DFT results

## (001)-oriented post-perovskite Fe2O3 surface, top layer half a plane of FeO, then O, from the bulk band edges
r2SCAN+U results
E_vac − E_VBM: 6.27 eV
experimental value: Fe2O3 (hematite (alpha, corundum type), R-3c): ionisation energy = 6.6 eV (film, photoelectron spectroscopy)

## monoclinic HfO2 (P21/c, #14), pair made of O-site N and Hf-site Ti
r2SCAN meta-GGA results
(3+/2+) triple donor level above the valence band: 0.75 eV
(2+/-) transition level above the valence band: 1.11 eV
(-/2-) double acceptor level above the valence band: 3.82 eV
(2-/3-) triple acceptor level above the valence band: 4.71 eV